Simulation summary

compound, symmetry, system, method, remark, result, observed
ordered Hf₀.₅Zr₀.₂₅Ti₀.₂₅O₂, C222, ε_biax = +0.5% in the (001) plane, GGA-PBEsol, -, mean electron mass 0.86 m_e, -
SnPt₂S₆, P3̄m1, -, GGA-PBE, doubtful: the gap is so narrow that the bands may be inverted, mean electron mass 0.59 m_e, -
ordered ZnSe₀.₈₇₅Te₀.₁₂₅, R3m, under uniaxial strain of +0.75% in the [0001] direction, LDA, -, computed smallest direct gap 0.372 eV, -
CdSe, P6₃/mmc, keeping the CdS lattice, GGA-PBEsol, -, shear modulus (Hill average) 24.64 GPa; Young's modulus (Hill average) 69.25 GPa; elastic constant C11 145.3 GPa; elastic constant C12 105.8 GPa; elastic constant C13 105.5 GPa; elastic constant C33 180.9 GPa, "unstrained CdSe (P63mc): shear modulus 15.29 GPa (polycrystal, 295 K, from pulse-echo speeds of sound), Young's modulus 42 GPa"